We ran rev-vdW-DF2 on Li3P11 (Cm) and found that its magnetic moment per atom is 0.00 μ_B/atom.
We ran r2SCAN+rVV10 on chalcopyrite-type ZnGeP2 and found that its ΔE_f is -0.28 eV atom⁻¹. As measured, it has a formation enthalpy of -96.7 kJ/mol, or -0.251 eV/atom.
We ran r2SCAN on HfNb2B4 (Immm) and found that its calculated band gap E_g is 0.00 eV.
When orthorhombic Ti4Tc3Pt (Pmmm) is calculated with r2SCAN, the ΔE_f is -0.75 eV atom⁻¹.
We ran r2SCAN on the (105) surface of Mn3Co4Al (I4/mmm) and found that its workfunction is 4.05 eV.
We ran AFQMC on cohesion (with the RPA's size correction) on tetragonal Ba2OTe (P4/nmm) and found that its E_coh (AFQMC) is 4.661 eV atom⁻¹ and its correlation fraction of the cohesive energy (E_coh^corr/E_coh) is 34 %.
When cubic FeIr (Pm-3m) is calculated with r2SCAN, the V/N is 13.4 Å3/atom.
We ran PBEsol+DMFT at 600 K with a fixed double counting, paramagnetic on rhombohedral HfTi3C4 (R-3m) (double counting: fixed, bands: pbesol, kelvin: 600) and found that its band gap of the paramagnetic state from DMFT is 0.0 eV, its DFT+DMFT mass enhancement factor is 1.00, its electronic specific heat coefficient γ per formula unit from dynamical mean-field theory is 2.8 mJ/(mol K²), its maximum persistent local magnetic moment along one axis in the paramagnetic state (DMFT) is 0.07 μ_B and its largest equal-time local moment ⟨m_z²⟩^(1/2) from dynamical mean-field theory (DMFT) is 1.48 μ_B.
When CaV4O9 (P4/n) is calculated with r2SCAN+U+rVV10, the shear modulus μ is 48 GPa and the E is 117 GPa.
When monoclinic Sb2(SeO3)2(SeO4) (C2/c) is calculated with HSE06, the calculated band gap E_g is 4.98 eV.
When the (111) orthorhombic Fe5Pt3 surface (Cmmm) is calculated with r2SCAN, the workfunction is 4.46 eV.
When cubic TaO (Pm-3m) is calculated with PBEsol, the V/N is 12.3 Å3/atom. In the lab, TaO (Fm-3m) shows a volume of 10.50 Å³/atom (diffraction).